First-principles data

PBE predicts that rhombohedral LiNaNb2O6 (space group R32) has a calculated smallest direct gap of 2.370 eV. PBEsol gives trigonal Al2InN6Sc3 (space group P3m1) a calculated smallest direct gap of 1.322 eV. GW (G0W0 from PBE) predicts that Al2PAs (space group R3m) (+3% uniaxial strain along [0001], other dimensions held) has a calculated smallest direct gap of 2.937 eV. r2SCAN+rVV10 predicts that rhombohedral Ge4S2Se3Sn (space group R3m) ((10-10) biaxial strain, ε = +2%) has a calculated smallest direct gap of 0.392 eV. HSE06@PBE gives Mg2Br3I (space group P3m1) (at 1 GPa) a calculated smallest direct gap of 4.006 eV. HSE06 predicts that rhombohedral Al2LaO6Sc (space group R32) has a calculated smallest direct gap of 5.579 eV. HSE06 gives orthorhombic BST 50/50 (space group Amm2) ((001) biaxial strain, ε = -1.2%) a calculated smallest direct gap of 3.815 eV. In experiments on BaSrTi2O6 (alloy, Pm-3m), the smallest direct gap is 3.96 eV (film, optical transmittance). HSE06 gives α-arsenic(III) telluride a calculated smallest direct gap of 0.824 eV. As measured, it has a band gap of 0.46 eV (alpha, monoclinic). PBE+D3(BJ) gives rhombohedral MgO5Zn4 (space group R-3m) (sheared by +3.38% between the [0001] and [11-20] axes) a calculated smallest direct gap of 1.302 eV. Experiment gives Zn0.8Mg0.2O (alloy, Fm-3m) a smallest direct gap of 4.73 eV (film, abstract says band gap). HSE06@PBE predicts that YIn2Al2N5 (space group Cm) (+2% uniaxial strain along [010]) has a calculated smallest direct gap of 2.357 eV. HSE06@PBE gives In3GaO6 (space group R3) a calculated smallest direct gap of 2.709 eV. HSE06@PBE predicts that monoclinic GeSSeSn (space group Pm) ((001) biaxial strain, ε = -1.5%) has a calculated smallest direct gap of 1.329 eV. GW (G0W0 from PBE) gives monoclinic scandium orthoaluminate (space group Cm) a calculated smallest direct gap of 6.743 eV. HSE06@PBE predicts that orthorhombic AlB3N2P2 (space group Pmm2) has a calculated smallest direct gap of 1.035 eV. PBE predicts that HgCd3S3Se (space group P3m1) (on the lattice of HgZn3S3Se) has a calculated smallest direct gap of 0.356 eV. GLLB-SC predicts that trigonal Al2GaN4Sc (space group P3m1) ((0001) biaxial strain, ε = +1.5%) has a calculated smallest direct gap of 5.002 eV. LDA predicts that tetragonal hafnium germanate (space group P-4m2) has a calculated smallest direct gap of 0.850 eV. HSE03 gives hexagonal Ga2MgO6Si (space group P-6m2) (P = 3 GPa) a calculated smallest direct gap of 1.968 eV. HSE06@PBE predicts that tetragonal BaHf2O6Pb (space group P4/mmm) has a calculated smallest direct gap of 4.967 eV. HSE06 predicts that a 2D sheet of InSb3Se2Te4 has a calculated smallest direct gap of 1.397 eV. optB88-vdW predicts that cubic KNbO6SrZr (space group F-43m) has a calculated smallest direct gap of 2.238 eV. r²SCAN gives trigonal GaInPSb (space group P3m1) ((0001) biaxial strain, ε = -1.2%) a calculated smallest direct gap of 0.389 eV. HSE06@PBE predicts that rhombohedral AlGaO3 (space group R3c) has a calculated smallest direct gap of 5.743 eV. Experimentally, AlGaO3 (alloy, R-3c) has a band gap of 6.45 eV (film, XPS energy-loss onset). HSE06@PBE gives monoclinic Se7TeW4 (space group Pm) ((001) biaxial strain, ε = +0.8%) a calculated smallest direct gap of 1.540 eV.